Relaxed structures from a DFT study of Ca on Si's site in Si2CN4 (Aea2)

They can include metastable forms and reference structures, such as a clean host or a free molecule. Learned potentials proposed many of the starting structures, and made any amorphous part.

A periodic cell (C12CaN48Si23, charge +1, net moment 1 μB), relaxed in HSE06:
84
Lattice="10.9346 0 0 5.4673 -6.963 -7.2743 5.4673 6.963 -7.2743" pbc="T T T"
C 16.468 0.015 -14.284
N 19.392 1.313 -12.151
C 19.238 0.113 -11.971
N 13.109 1.132 -12.036
N 13.993 -1.109 -11.853
C 13.586 0.009 -11.945
N 19.177 -1.066 -11.793
N 10.214 -2.982 -11.319
N 17.102 3.004 -11.337
Si 7.768 -4.334 -9.727
Si 13.083 -4.128 -9.669
Si 14.24 4.141 -9.671
Si 15.907 -3.086 -9.615
Si 10.329 -2.749 -9.613
Si 16.933 2.609 -9.648
Si 11.465 2.868 -9.647
Si 8.683 4.09 -9.574
N 11.164 1.204 -9.499
C 16.564 -0.293 -9.391
C 10.887 0.042 -9.38
N 16.614 0.918 -9.442
N 16.53 -1.506 -9.307
N 17.022 -4.459 -9.164
N 10.604 -1.118 -9.243
N 11.578 -3.723 -8.915
N 14.377 -3.289 -8.875
N 8.799 -3.207 -8.905
N 7.504 3.029 -8.883
N 12.975 3.263 -8.908
N 15.744 3.691 -8.932
N 10.228 3.765 -8.873
N 16.523 -5.548 -8.458
N 16.311 6.153 -7.505
Si 15.92 4.374 -7.354
Si 11.457 -4.112 -7.242
Si 8.652 -2.81 -7.233
Si 14.227 -2.722 -7.229
N 13.873 -1.046 -7.249
Si 7.636 2.833 -7.175
Si 13.213 2.934 -7.231
Si 10.424 4.157 -7.212
C 13.775 0.14 -7.114
N 11.273 -5.778 -6.979
N 13.688 1.336 -6.956
N 10.745 5.805 -6.989
N 8.3 -1.177 -6.942
C 8.057 0.002 -6.899
N 7.81 1.176 -6.803
N 7.47 -3.814 -6.469
N 12.91 -3.588 -6.472
N 10.16 -3.258 -6.483
N 11.679 3.222 -6.475
N 6.172 3.474 -6.471
N 8.915 3.759 -6.464
N 14.396 4.041 -6.528
N 15.608 -3.121 -6.356
Ca 5.321 -5.327 -6.002
Si 7.638 -4.096 -4.783
Si 13.183 -4.056 -4.841
Si 10.438 -2.92 -4.808
Si 4.872 -2.623 -4.776
Si 11.498 2.755 -4.826
Si 5.951 3.011 -4.819
Si 8.772 4.152 -4.793
Si 14.165 4.26 -4.817
N 11.21 1.085 -4.664
N 10.854 -1.293 -4.574
C 11.026 -0.102 -4.643
C 5.391 0.191 -4.575
N 5.518 1.382 -4.646
N 5.261 -1.002 -4.457
N 6.107 -3.693 -4.063
N 13.01 3.191 -4.079
N 8.93 -3.281 -4.035
N 3.375 -3.073 -3.982
N 7.472 3.304 -4.048
N 10.244 3.672 -4.046
C 8.178 -0.001 -2.269
N 2.954 1.084 -2.325
N 7.867 1.158 -2.261
N 8.506 -1.158 -2.236
C 2.877 -0.102 -2.134
N 2.801 -1.274 -1.889
C 11.019 0.222 -0.895

A periodic cell (C12CaN48Si23, charge -1, net moment 1 μB), relaxed in HSE06 with forces of up to 0.21 eV/Å left:
84
Lattice="10.9346 0 0 5.4673 -6.963 -7.2743 5.4673 6.963 -7.2743" pbc="T T T"
C 16.39 0.033 -14.361
C 10.852 -0.377 -13.45
N 10.866 0.538 -12.699
N 19.239 -1.21 -11.855
N 13.721 -1.14 -11.946
C 19.057 -0.023 -11.909
C 13.695 0.059 -11.851
N 18.829 1.155 -11.921
N 13.681 1.252 -11.715
Si 7.613 -4.111 -9.737
Si 13.157 -4.096 -9.731
Si 10.391 -2.807 -9.725
Si 15.881 -2.754 -9.748
Si 11.504 2.825 -9.7
Si 16.948 2.878 -9.73
Si 8.764 4.158 -9.727
Si 14.226 4.194 -9.705
N 10.72 -1.164 -9.48
N 16.142 -1.094 -9.466
C 10.941 0.016 -9.482
C 16.389 0.074 -9.49
N 16.631 1.25 -9.458
N 11.161 1.194 -9.407
N 17.049 -3.743 -9.153
N 11.637 -3.755 -8.986
N 8.898 -3.225 -8.978
N 14.339 -3.095 -8.999
N 7.52 3.25 -8.966
N 13.008 3.224 -8.951
N 10.266 3.794 -8.964
N 15.734 3.822 -8.966
Ca 5.946 -5.18 -7.417
Si 11.468 -4.109 -7.31
Si 8.695 -2.879 -7.28
Si 14.177 -2.768 -7.324
Si 7.69 2.806 -7.307
Si 13.153 2.866 -7.279
Si 10.405 4.169 -7.292
Si 15.917 4.169 -7.293
N 11.097 -5.744 -7.085
N 8.336 -1.208 -7.1
C 8.222 -0.018 -7.131
C 13.683 0.047 -7.058
N 8.113 1.183 -7.119
N 5.413 5.782 -7.14
N 13.866 -1.139 -7.044
N 13.502 1.228 -7.014
N 10.743 5.811 -7.048
N 10.286 -3.121 -6.565
N 6.164 3.12 -6.554
N 8.883 3.808 -6.562
N 7.605 -3.856 -6.493
N 12.993 -3.76 -6.55
N 15.593 -3.324 -6.49
N 11.636 3.23 -6.538
N 14.388 3.812 -6.55
Si 7.739 -4.11 -4.862
Si 13.137 -4.145 -4.868
Si 4.983 -2.865 -4.86
Si 10.422 -2.751 -4.889
Si 6.017 2.803 -4.872
Si 11.453 2.882 -4.853
Si 14.215 4.141 -4.875
Si 8.714 4.213 -4.896
N 5.319 -1.205 -4.77
N 10.834 -1.12 -4.677
C 5.497 -0.022 -4.691
C 10.907 0.077 -4.666
N 5.67 1.163 -4.568
N 10.973 1.273 -4.604
N 13.033 3.108 -4.177
N 10.245 3.921 -4.178
N 6.223 -3.743 -4.075
N 11.645 -3.708 -4.125
N 3.464 -3.237 -4.107
N 8.929 -3.089 -4.099
N 7.532 3.189 -4.138
N 4.802 3.791 -4.134
N 3.005 -1.13 -2.312
N 8.352 -1.136 -2.173
C 2.682 0.017 -2.195
C 8.232 0.054 -2.186
N 8.123 1.252 -2.136
N 2.338 1.165 -2.02

A periodic cell (C12CaN48Si23, charge -2), relaxed in HSE06 with forces of up to 0.11 eV/Å left:
84
Lattice="10.9346 0 0 5.4673 -6.963 -7.2743 5.4673 6.963 -7.2743" pbc="T T T"
C 16.363 0.064 -14.388
C 10.896 -0.392 -13.56
N 10.846 0.512 -12.797
N 13.812 -1.108 -11.961
N 19.257 -1.2 -11.875
C 19.065 -0.016 -11.929
N 18.824 1.156 -11.937
C 13.696 0.082 -11.806
N 13.593 1.26 -11.603
Si 7.681 -4.184 -9.781
Si 13.175 -4.071 -9.713
Si 15.947 -2.87 -9.721
Si 10.391 -2.778 -9.726
Si 16.93 2.781 -9.741
Si 11.485 2.872 -9.739
Si 8.704 4.099 -9.697
Si 14.242 4.194 -9.716
N 10.691 -1.124 -9.505
C 16.446 -0.043 -9.5
C 10.926 0.053 -9.513
N 16.53 1.157 -9.525
N 16.359 -1.234 -9.427
N 11.155 1.23 -9.448
N 17.078 -3.967 -9.225
N 11.653 -3.704 -8.983
N 8.898 -3.214 -8.988
N 14.402 -3.142 -8.961
N 7.509 3.097 -8.955
N 12.984 3.274 -8.974
N 15.731 3.744 -8.976
N 10.238 3.793 -8.964
Si 11.484 -4.072 -7.308
Si 8.704 -2.919 -7.281
Si 14.203 -2.707 -7.282
Si 7.692 2.752 -7.276
Si 13.152 2.899 -7.305
Si 15.942 4.13 -7.313
Si 10.391 4.187 -7.304
Ca 5.704 -4.862 -7.213
N 13.553 -1.121 -7.23
C 13.546 0.073 -7.158
N 5.502 5.719 -7.197
N 11.091 -5.717 -7.105
N 8.289 -1.256 -7.071
C 8.204 -0.064 -7.066
N 10.697 5.843 -7.084
N 8.127 1.141 -7.012
N 13.521 1.271 -7.048
N 12.999 -3.757 -6.556
N 10.301 -3.082 -6.567
N 11.645 3.278 -6.551
N 8.88 3.795 -6.558
N 14.399 3.837 -6.575
N 7.679 -3.962 -6.504
N 15.633 -2.928 -6.483
N 6.164 3.079 -6.538
Si 7.715 -4.107 -4.859
Si 13.138 -4.14 -4.885
Si 4.907 -2.753 -4.857
Si 10.428 -2.758 -4.881
Si 11.482 2.886 -4.873
Si 8.743 4.225 -4.889
Si 14.234 4.157 -4.901
Si 6.035 2.822 -4.846
C 10.943 0.06 -4.681
N 11.034 1.254 -4.717
N 10.845 -1.135 -4.602
C 5.443 0.036 -4.463
N 5.736 1.203 -4.485
N 5.152 -1.121 -4.368
N 13.058 3.13 -4.21
N 10.263 3.887 -4.167
N 11.628 -3.755 -4.128
N 6.187 -3.685 -4.118
N 3.425 -3.247 -4.073
N 8.921 -3.087 -4.112
N 7.546 3.24 -4.117
N 4.814 3.82 -4.138
N 2.693 1.141 -2.284
N 2.793 -1.254 -2.163
N 8.45 -1.12 -2.168
C 2.745 -0.055 -2.249
C 8.26 0.063 -2.194
N 8.08 1.251 -2.16

A periodic cell (C12CaN48Si23, charge -1, net moment 1 μB), relaxed in HSE06:
84
Lattice="10.9346 0 0 5.4673 -6.963 -7.2743 5.4673 6.963 -7.2743" pbc="T T T"
C 16.372 0.068 -14.385
C 10.938 -0.464 -13.515
N 10.909 0.453 -12.747
N 13.824 -1.114 -11.983
C 19.083 0.004 -11.959
N 18.915 1.189 -11.977
N 19.25 -1.185 -11.918
C 13.683 0.071 -11.822
N 13.513 1.244 -11.63
Si 7.688 -4.184 -9.785
Si 16.944 2.756 -9.758
Si 13.174 -4.072 -9.715
Si 15.949 -2.879 -9.728
Si 10.392 -2.764 -9.724
Si 11.472 2.884 -9.747
Si 8.698 4.118 -9.693
Si 14.238 4.194 -9.723
N 10.686 -1.11 -9.501
C 16.453 -0.059 -9.507
C 10.919 0.067 -9.502
N 16.54 1.142 -9.532
N 16.361 -1.247 -9.436
N 11.147 1.244 -9.447
N 17.082 -3.975 -9.228
N 11.652 -3.7 -8.991
N 8.898 -3.209 -8.995
N 14.408 -3.157 -8.961
N 7.513 3.091 -8.964
N 12.974 3.288 -8.981
N 15.731 3.715 -8.982
N 10.236 3.812 -8.97
Si 11.482 -4.069 -7.313
Si 8.702 -2.917 -7.288
Si 14.197 -2.689 -7.293
N 13.549 -1.105 -7.272
Si 7.714 2.743 -7.29
Si 13.127 2.894 -7.318
Si 15.905 4.001 -7.323
Si 10.389 4.2 -7.308
Ca 5.698 -4.786 -7.221
C 13.549 0.086 -7.182
N 5.485 5.67 -7.153
N 11.108 -5.714 -7.101
N 8.285 -1.258 -7.07
C 8.191 -0.07 -7.061
N 13.538 1.284 -7.056
N 10.702 5.848 -7.077
N 8.101 1.135 -7
N 12.995 -3.734 -6.566
N 10.294 -3.085 -6.572
N 11.636 3.276 -6.558
N 8.88 3.794 -6.564
N 14.386 3.84 -6.581
N 7.67 -3.958 -6.51
N 15.623 -2.902 -6.479
N 6.188 3.109 -6.531
Si 7.702 -4.095 -4.864
Si 13.143 -4.11 -4.897
Si 10.427 -2.763 -4.889
Si 4.896 -2.722 -4.852
Si 11.483 2.874 -4.881
Si 8.756 4.213 -4.893
Si 14.223 4.165 -4.895
Si 6.036 2.838 -4.829
C 10.95 0.048 -4.681
N 11.051 1.241 -4.722
N 10.845 -1.146 -4.593
C 5.434 0.057 -4.465
N 5.699 1.229 -4.513
N 5.171 -1.103 -4.349
N 13.058 3.132 -4.213
N 10.267 3.872 -4.169
N 11.626 -3.77 -4.139
N 6.167 -3.685 -4.133
N 3.41 -3.204 -4.074
N 8.919 -3.096 -4.113
N 7.549 3.245 -4.118
N 4.817 3.857 -4.148
N 2.705 1.145 -2.287
C 2.739 -0.05 -2.232
C 8.283 0.06 -2.188
N 8.065 1.24 -2.18
N 2.759 -1.249 -2.115
N 8.526 -1.116 -2.126

A periodic cell (C12CaN48Si23, net moment 2 μB), relaxed in HSE06 with forces of up to 0.19 eV/Å left:
84
Lattice="10.9346 0 0 5.4673 -6.963 -7.2743 5.4673 6.963 -7.2743" pbc="T T T"
C 16.386 0.019 -14.361
C 10.861 -0.371 -13.419
N 10.877 0.56 -12.688
N 13.761 -1.142 -11.978
C 19.052 -0.026 -11.901
C 13.731 0.053 -11.915
N 18.83 1.153 -11.914
N 19.231 -1.214 -11.845
N 13.726 1.256 -11.818
Si 7.613 -4.107 -9.726
Si 13.167 -4.091 -9.728
Si 10.412 -2.8 -9.741
Si 15.889 -2.733 -9.731
Si 11.501 2.834 -9.706
Si 16.948 2.889 -9.723
Si 8.766 4.172 -9.725
Si 14.223 4.208 -9.692
N 10.722 -1.157 -9.477
N 16.125 -1.073 -9.461
C 10.941 0.024 -9.495
C 16.379 0.094 -9.486
N 16.627 1.266 -9.452
N 11.158 1.203 -9.433
N 17.08 -3.679 -9.088
N 11.644 -3.751 -8.986
N 8.916 -3.224 -8.989
N 14.347 -3.092 -8.991
N 13.008 3.221 -8.958
N 7.526 3.259 -8.965
N 10.27 3.803 -8.97
N 15.736 3.845 -8.967
Ca 5.837 -5.275 -7.51
Si 11.475 -4.134 -7.32
Si 8.743 -2.828 -7.328
Si 14.174 -2.774 -7.318
Si 7.682 2.811 -7.309
Si 13.16 2.857 -7.283
Si 10.412 4.159 -7.291
Si 15.917 4.178 -7.287
N 11.086 -5.757 -7.095
N 8.255 -1.235 -7.054
C 8.163 -0.034 -7.111
C 13.69 0.037 -7.051
N 8.071 1.16 -7.121
N 5.421 5.793 -7.115
N 13.878 -1.148 -7.022
N 13.503 1.218 -7.02
N 10.741 5.799 -7.037
N 10.262 -3.162 -6.558
N 6.164 3.12 -6.553
N 8.895 3.779 -6.557
N 7.645 -3.905 -6.518
N 12.987 -3.767 -6.549
N 15.613 -3.336 -6.5
N 11.642 3.217 -6.543
N 14.389 3.808 -6.547
Si 13.132 -4.153 -4.867
Si 4.959 -2.852 -4.86
Si 10.428 -2.751 -4.883
Si 6.02 2.804 -4.871
Si 11.459 2.875 -4.859
Si 14.208 4.139 -4.871
Si 8.735 4.188 -4.893
Si 7.744 -4.115 -4.801
N 5.322 -1.202 -4.788
N 10.829 -1.12 -4.718
C 5.5 -0.019 -4.697
C 10.903 0.076 -4.678
N 5.678 1.162 -4.564
N 10.97 1.271 -4.588
N 13.028 3.103 -4.164
N 10.259 3.906 -4.158
N 6.223 -3.728 -4.095
N 11.642 -3.706 -4.121
N 3.452 -3.228 -4.108
N 8.925 -3.075 -4.097
N 7.536 3.195 -4.134
N 4.806 3.795 -4.142
N 3.002 -1.11 -2.308
N 8.353 -1.126 -2.168
C 2.662 0.027 -2.175
C 8.24 0.065 -2.178
N 8.149 1.264 -2.119
N 2.288 1.17 -1.978

A periodic cell (C12CaN48Si23, charge +2), relaxed in HSE06 with forces of up to 0.12 eV/Å left:
84
Lattice="10.9346 0 0 5.4673 -6.963 -7.2743 5.4673 6.963 -7.2743" pbc="T T T"
C 16.471 0.006 -14.268
N 19.379 1.318 -12.165
N 13.105 1.141 -12.064
C 13.593 0.019 -11.973
C 19.224 0.117 -11.972
N 14.003 -1.096 -11.885
N 19.175 -1.06 -11.787
N 10.21 -2.986 -11.316
N 17.095 3.004 -11.333
Si 7.766 -4.336 -9.729
Si 13.081 -4.132 -9.674
Si 14.237 4.143 -9.667
Si 15.908 -3.082 -9.623
Si 10.323 -2.751 -9.613
Si 16.927 2.606 -9.642
Si 11.471 2.855 -9.633
Si 8.686 4.09 -9.574
N 11.182 1.19 -9.502
C 16.563 -0.297 -9.378
C 10.896 0.031 -9.371
N 16.613 0.913 -9.434
N 16.531 -1.511 -9.283
N 17.018 -4.456 -9.16
N 10.609 -1.127 -9.225
N 11.572 -3.733 -8.914
N 14.371 -3.278 -8.879
N 8.79 -3.201 -8.905
N 7.504 3.031 -8.887
N 12.979 3.26 -8.901
N 15.743 3.695 -8.932
N 10.23 3.758 -8.874
N 16.513 -5.539 -8.455
N 16.311 6.163 -7.504
Si 15.916 4.384 -7.356
Si 11.453 -4.137 -7.252
Si 14.211 -2.701 -7.255
Si 8.622 -2.797 -7.241
N 13.933 -1.034 -7.216
Si 7.63 2.846 -7.179
Si 13.215 2.948 -7.225
Si 10.42 4.148 -7.213
C 13.808 0.156 -7.091
N 11.293 -5.787 -6.953
N 10.735 5.804 -6.98
N 8.327 -1.16 -6.941
C 8.063 0.017 -6.897
N 13.699 1.344 -6.94
N 7.798 1.184 -6.797
N 7.435 -3.768 -6.469
N 12.901 -3.558 -6.465
N 10.136 -3.291 -6.478
N 11.678 3.22 -6.477
N 6.171 3.487 -6.474
N 8.916 3.755 -6.466
N 14.394 4.053 -6.525
N 15.58 -3.198 -6.33
Ca 5.334 -5.438 -5.952
Si 7.631 -4.08 -4.794
Si 13.173 -4.058 -4.828
Si 10.427 -2.921 -4.79
Si 11.495 2.757 -4.829
Si 5.95 3.021 -4.824
Si 8.771 4.155 -4.798
Si 14.161 4.263 -4.814
Si 4.893 -2.631 -4.739
C 11.026 -0.103 -4.667
N 11.206 1.084 -4.673
N 5.539 1.378 -4.668
N 10.859 -1.298 -4.619
C 5.413 0.189 -4.611
N 5.284 -1.009 -4.519
N 13.006 3.191 -4.08
N 6.108 -3.702 -4.049
N 8.921 -3.282 -4.031
N 3.378 -3.07 -3.992
N 7.466 3.317 -4.046
N 10.241 3.675 -4.05
C 8.179 0.002 -2.269
N 2.953 1.084 -2.332
N 7.867 1.161 -2.257
N 8.509 -1.155 -2.24
C 2.88 -0.102 -2.14
N 2.809 -1.275 -1.895
C 11.017 0.229 -0.898

A periodic cell (C12CaN48Si23, charge +2), relaxed in HSE06:
84
Lattice="10.9346 0 0 5.4673 -6.963 -7.2743 5.4673 6.963 -7.2743" pbc="T T T"
C 16.479 0.007 -14.283
N 13.103 1.139 -12.103
N 19.388 1.312 -12.141
C 13.589 0.015 -11.989
C 19.229 0.109 -11.957
N 13.987 -1.099 -11.882
N 19.184 -1.067 -11.782
N 10.213 -2.993 -11.317
N 17.095 3.005 -11.332
Si 7.763 -4.333 -9.722
Si 13.084 -4.137 -9.681
Si 14.242 4.145 -9.671
Si 15.907 -3.075 -9.625
Si 10.333 -2.76 -9.613
Si 16.925 2.613 -9.641
Si 11.47 2.851 -9.634
Si 8.682 4.08 -9.572
N 11.175 1.189 -9.517
C 16.555 -0.289 -9.372
C 10.896 0.028 -9.382
N 16.606 0.919 -9.434
N 16.519 -1.504 -9.269
N 10.616 -1.13 -9.24
N 17.015 -4.441 -9.145
N 11.588 -3.731 -8.913
N 14.368 -3.269 -8.886
N 8.805 -3.213 -8.899
N 7.504 3.022 -8.889
N 12.979 3.261 -8.909
N 15.745 3.703 -8.928
N 10.23 3.758 -8.882
N 16.523 -5.525 -8.429
N 16.308 6.172 -7.489
Si 15.919 4.386 -7.35
Si 14.139 -2.681 -7.282
Si 11.453 -4.132 -7.246
Si 8.674 -2.796 -7.235
N 13.909 -1.022 -7.232
Si 7.636 2.833 -7.18
Si 13.212 2.96 -7.229
Si 10.423 4.156 -7.218
C 13.789 0.169 -7.106
N 11.294 -5.787 -6.963
N 13.692 1.355 -6.952
N 10.748 5.802 -7.001
N 8.297 -1.179 -6.926
C 8.058 0.003 -6.893
N 7.81 1.176 -6.806
N 7.44 -3.756 -6.465
N 12.92 -3.589 -6.465
N 10.173 -3.261 -6.484
N 11.676 3.221 -6.479
N 6.176 3.483 -6.477
N 8.917 3.756 -6.47
N 14.395 4.055 -6.525
N 15.513 -3.182 -6.312
Ca 5.335 -5.476 -5.925
Si 7.647 -4.093 -4.786
Si 13.165 -4.074 -4.829
Si 10.435 -2.912 -4.808
Si 11.497 2.755 -4.829
Si 5.954 3.026 -4.829
Si 8.773 4.153 -4.803
Si 14.164 4.255 -4.812
Si 4.89 -2.615 -4.696
N 11.205 1.089 -4.657
N 5.542 1.379 -4.672
N 10.86 -1.291 -4.579
C 11.026 -0.099 -4.641
C 5.418 0.194 -4.616
N 5.296 -1.008 -4.53
N 6.11 -3.704 -4.06
N 13.006 3.192 -4.074
N 7.471 3.311 -4.053
N 10.246 3.682 -4.052
N 8.928 -3.283 -4.035
N 3.38 -3.085 -3.996
C 8.187 0 -2.272
N 2.935 1.079 -2.319
N 7.887 1.161 -2.267
N 8.506 -1.159 -2.234
C 2.867 -0.108 -2.144
N 2.8 -1.285 -1.915
C 11.012 0.241 -0.885

A periodic cell (C12CaN48Si23, charge +4), relaxed in DD-RSH-CAM with forces of up to 0.12 eV/Å left:
84
Lattice="10.9346 0 0 5.4673 -6.963 -7.2743 5.4673 6.963 -7.2743" pbc="T T T"
C 16.526 -0.014 -14.338
C 11.581 0.085 -13.683
N 12.194 1.019 -13.256
N 19.081 1.258 -11.98
Si 13.005 2.149 -11.918
N 13.827 -1.38 -11.768
C 19.186 0.073 -11.763
N 19.359 -1.101 -11.714
C 13.719 -0.27 -11.402
N 11.587 2.956 -11.365
N 13.604 0.874 -11.017
Si 13.185 -4.231 -9.779
Si 10.471 -2.95 -9.775
Si 15.787 -2.636 -9.771
Si 14.154 4.039 -9.847
Si 8.794 4.288 -9.766
Si 16.929 2.984 -9.734
Si 7.661 -4.069 -9.55
N 16.115 -1.013 -9.601
C 16.358 0.166 -9.565
Si 11.44 2.763 -9.646
N 16.608 1.325 -9.501
N 11.062 1.034 -9.322
C 10.841 -0.097 -9.146
N 11.682 -3.878 -9.009
N 8.961 -3.141 -8.971
N 14.325 -3.146 -9.032
N 7.514 3.389 -9.019
N 10.247 3.763 -8.951
N 15.68 3.961 -8.979
N 10.572 -1.312 -8.937
N 12.964 3.17 -8.949
N 17.038 -3.428 -8.7
Si 9.447 -2.112 -7.696
N 6.012 -3.453 -7.419
Si 14.209 -2.683 -7.398
Si 7.65 2.969 -7.363
Si 11.57 -4.167 -7.315
Si 13.211 2.91 -7.259
Si 10.442 4.131 -7.268
Si 15.91 4.424 -7.267
N 7.875 1.293 -7.173
N 13.896 -1.087 -7.074
C 13.78 0.111 -7.052
C 8.165 0.157 -7.111
N 10.754 5.811 -7.083
Ca 14.155 -6.315 -7.046
N 11.496 -5.842 -6.997
N 8.427 -1.025 -7.008
N 13.658 1.291 -6.989
N 5.332 6.176 -6.883
N 15.882 -3.102 -6.749
N 13.145 -3.8 -6.593
N 10.367 -3.118 -6.642
N 6.173 3.379 -6.575
N 11.689 3.215 -6.492
N 8.938 3.759 -6.541
N 14.363 4.011 -6.515
Si 6.001 2.782 -4.966
Si 13.178 -4.028 -4.855
Si 5.091 -2.855 -4.896
Si 10.301 -2.868 -4.933
Si 8.762 3.985 -4.864
C 5.564 -0.053 -4.805
N 5.587 1.139 -4.837
Si 11.513 2.742 -4.827
Si 14.19 4.194 -4.787
N 5.554 -1.254 -4.741
C 10.839 -0.058 -4.669
N 11.185 1.089 -4.67
N 10.471 -1.198 -4.643
N 11.645 -3.68 -4.163
N 8.811 -3.503 -4.24
N 3.521 -3.096 -4.183
N 7.524 3.014 -4.172
N 4.826 3.789 -4.151
N 10.263 3.675 -4.073
N 12.961 3.24 -3.983
N 8.231 -1.24 -2.52
C 8.194 -0.069 -2.414
N 3.061 -1.013 -2.281
C 2.692 0.114 -2.164
N 8.197 1.12 -2.101
N 2.318 1.247 -1.998

A periodic cell (C12CaN48Si23, charge +3, net moment 1 μB), relaxed in DD-RSH-CAM with forces of up to 0.14 eV/Å left:
84
Lattice="10.9346 0 0 5.4673 -6.963 -7.2743 5.4673 6.963 -7.2743" pbc="T T T"
C 16.433 0.023 -14.318
C 11.652 0.006 -13.668
N 12.171 1.011 -13.256
N 19.181 1.228 -12.205
C 19.241 0.046 -11.936
Si 13.012 2.181 -11.898
N 13.78 -1.388 -11.755
N 19.379 -1.114 -11.725
C 13.707 -0.27 -11.403
N 11.569 2.953 -11.36
N 13.614 0.883 -11.036
Si 10.445 -2.961 -9.774
Si 14.142 4.057 -9.828
Si 8.773 4.267 -9.774
Si 13.177 -4.241 -9.745
Si 15.822 -2.686 -9.737
Si 16.922 2.949 -9.735
N 16.072 -1.028 -9.602
C 16.345 0.139 -9.557
Si 11.42 2.768 -9.643
Si 7.614 -4.068 -9.547
N 16.618 1.297 -9.484
N 11.051 1.035 -9.321
C 10.819 -0.097 -9.152
N 11.66 -3.882 -9.011
N 8.94 -3.153 -8.975
N 14.33 -3.169 -9.003
N 7.495 3.382 -9.011
N 15.674 3.935 -8.978
N 10.539 -1.308 -8.945
N 12.943 3.179 -8.946
N 10.228 3.762 -8.945
N 17.027 -3.519 -8.757
Si 9.402 -2.117 -7.7
N 6.097 -3.394 -7.37
Si 14.197 -2.681 -7.368
Si 7.651 2.977 -7.354
Si 11.515 -4.158 -7.312
Si 13.195 2.915 -7.257
Si 10.437 4.163 -7.262
Si 15.906 4.383 -7.267
Ca 15.051 -5.595 -7.213
N 7.897 1.308 -7.165
N 13.883 -1.073 -7.092
C 13.764 0.121 -7.058
C 8.166 0.168 -7.107
N 10.774 5.814 -7.087
N 11.176 -5.761 -6.951
N 8.413 -1.014 -7.002
N 13.638 1.299 -6.986
N 5.436 6.11 -6.908
N 15.777 -3.24 -6.684
N 13.075 -3.766 -6.606
N 10.344 -3.073 -6.633
N 6.169 3.349 -6.562
N 11.672 3.214 -6.496
N 8.928 3.779 -6.527
N 14.368 3.98 -6.515
Si 5.997 2.755 -4.951
Si 13.162 -4.081 -4.896
Si 5.039 -2.887 -4.919
Si 10.304 -2.87 -4.925
C 5.547 -0.084 -4.797
N 5.588 1.111 -4.821
Si 11.506 2.749 -4.83
Si 8.754 3.979 -4.844
Si 14.186 4.184 -4.795
N 5.515 -1.282 -4.739
N 11.166 1.091 -4.673
N 10.492 -1.208 -4.593
C 10.838 -0.061 -4.649
N 11.635 -3.731 -4.168
N 8.808 -3.485 -4.222
N 3.484 -3.141 -4.177
N 7.52 2.995 -4.15
N 10.256 3.674 -4.068
N 4.821 3.769 -4.149
N 12.96 3.226 -3.997
N 8.238 -1.224 -2.486
N 3.061 -1.031 -2.309
C 8.203 -0.063 -2.308
C 2.705 0.102 -2.19
N 8.232 1.132 -2.006
N 2.339 1.234 -2.024

A periodic cell (C12CaN48Si23, charge +1, net moment 1 μB), relaxed in DD-RSH-CAM with forces of up to 0.14 eV/Å left:
84
Lattice="10.9346 0 0 5.4673 -6.963 -7.2743 5.4673 6.963 -7.2743" pbc="T T T"
C 16.444 0.018 -14.303
N 13.152 1.148 -12.055
N 19.356 1.297 -12.13
C 13.589 0.016 -11.959
C 19.248 0.096 -11.979
N 13.954 -1.106 -11.871
N 19.239 -1.079 -11.835
N 10.21 -3.049 -11.312
N 17.105 3.042 -11.323
Si 7.764 -4.328 -9.716
Si 13.092 -4.133 -9.656
Si 14.229 4.146 -9.655
Si 15.894 -3.08 -9.604
Si 10.342 -2.769 -9.62
Si 16.933 2.627 -9.643
Si 11.459 2.856 -9.643
Si 8.691 4.085 -9.574
N 16.639 0.927 -9.458
N 11.167 1.19 -9.518
C 16.553 -0.276 -9.406
C 10.897 0.031 -9.424
N 16.484 -1.479 -9.327
N 10.621 -1.125 -9.322
N 17.021 -4.455 -9.159
N 11.593 -3.72 -8.9
N 14.375 -3.291 -8.856
N 8.822 -3.221 -8.89
N 7.492 3.067 -8.867
N 12.962 3.265 -8.901
N 10.221 3.739 -8.858
N 15.73 3.686 -8.922
N 16.549 -5.546 -8.422
N 16.31 6.14 -7.549
Si 15.922 4.348 -7.348
Si 11.455 -4.115 -7.231
Si 8.695 -2.784 -7.231
Si 14.21 -2.725 -7.21
N 13.824 -1.057 -7.229
Si 7.645 2.842 -7.173
Si 13.198 2.923 -7.229
Si 10.424 4.162 -7.208
C 13.723 0.123 -7.118
N 11.224 -5.777 -6.995
N 8.314 -1.161 -6.968
N 13.624 1.313 -6.984
N 10.738 5.813 -7.017
C 8.085 0.014 -6.934
N 7.852 1.183 -6.854
N 12.91 -3.618 -6.462
N 10.182 -3.239 -6.469
N 11.678 3.242 -6.458
N 6.182 3.464 -6.461
N 8.921 3.761 -6.451
N 14.406 3.997 -6.52
N 7.508 -3.771 -6.44
N 15.585 -3.098 -6.34
Ca 5.315 -5.286 -6.007
Si 7.655 -4.09 -4.755
Si 13.178 -4.068 -4.83
Si 10.436 -2.893 -4.796
Si 4.86 -2.625 -4.767
Si 11.492 2.768 -4.814
Si 5.965 2.982 -4.816
Si 8.763 4.155 -4.785
Si 14.177 4.233 -4.815
N 11.21 1.097 -4.666
N 5.576 1.346 -4.663
N 10.824 -1.261 -4.571
C 11.013 -0.08 -4.64
C 5.404 0.17 -4.575
N 5.232 -1.007 -4.442
N 6.115 -3.692 -4.059
N 12.998 3.205 -4.062
N 8.934 -3.265 -4.016
N 3.386 -3.111 -3.969
N 7.473 3.302 -4.033
N 10.233 3.675 -4.034
C 8.178 -0.001 -2.259
N 2.921 1.086 -2.319
N 7.888 1.155 -2.257
N 8.485 -1.157 -2.223
C 2.885 -0.097 -2.155
N 2.849 -1.266 -1.938
C 11.021 0.224 -0.89
